Simulation summary

Crystal  Symmetry  System  lab value  Method  Remark  Result
Ag3Br2I  I4/mmm  -  -  PET-MAD-S 1.6 (machine-learned potential)  -  bulk modulus 41 GPa
Si6GeC2Sn3  Cm  -  -  PBEsol  -  volume 18.5 Å³ per atom
silica (SiO2)  P21  (100) facet, slab thickness = 4.4 Å  SiO2 (amorphous): electron affinity = 0.9 eV (300 K, approximate)  HSE06@PBE  -  electron affinity 2.32 eV
Nb3WSi8  Immm  neutral Si vacancy (site 3 of 3), 36-atom cell  -  PBE  -  mean outward shift of the defect site's first shell of neighbours 0.020 Å; largest shift of a host atom 0.088 Å
Zr3NbN4  Cmmm  neutral O interstitial, 32-atom cell, from the pure elements  -  PBEsol  -  formation energy 0.05 eV
HfSnCa2O6  P4mm  -  -  PBEsol  doubtful  hole mass (harmonic mean over directions) 1.631 m_e
AgAlCl4  C2/m  sheet, 1 layer  -  PBE+D3(BJ)  -  ionization energy 6.38 eV
Ni3Fe3Se8  P-1  Co-for-Ni substitution (7-fold site), on 1 of 6 sublattice sites  -  LDA  -  density of states within about 0.4 eV of the Fermi level 0.840 states/eV per atom; spin polarisation near the Fermi level -11.31 %; largest spin moment on one atom 0.754 μB
Al3NiSc2  P-3m1  -  -  rSCAN  doubtful: it includes the strain energy of another functional's geometry  energy of mixing from ScAl and NiAl in the Pm-3m structure 160.2 meV/atom
HgZnMg2STe3  Pmm2  -  -  HSE06  doubtful: it includes the strain energy of another functional's geometry  energy of mixing from Mg2Hg2STe3 and Mg2Zn2STe3 in the Pmm2 structure -0.038 meV/atom
Ga2CaAs2 (11-20) surface  R-3m  slab thickness = 4.0 Å  -  PBE  -  electron affinity 3.04 eV
PtKCsC2  P3m1  -  -  PET-MAD-S 1.6 (machine-learned potential)  doubtful: the cell and its end members may not have kept one structure  energy of mixing from Cs2PtC2 and K2PtC2 in the P-3m1 structure 27.09 meV/atom
Pd3PtZr4Si2Ge2  Pm  -  -  r2SCAN+rVV10  doubtful: it includes the strain energy of another functional's geometry  formation energy -1.06 eV per atom
wolframite-type magnesium tungstate  P2/c  -  volume = 11.00 Å³/atom (diffraction)  PET-MAD-S 1.6 (machine-learned potential)  -  volume 10.9 Å³ per atom
MnP-type SnPd (100) surface  -  slab thickness = 12.3 Å  bulk SnPd (B31, Pnma): band gap = 0 eV (a metal, no gap)  SCAN  -  calculated band gap 0.00 eV
rock-salt ZnO  Fm-3m  -  ZnO (phase not stated): band gap = 3.4 eV (Zn-excess phosphor)  HSE03  -  calculated band gap 2.45 eV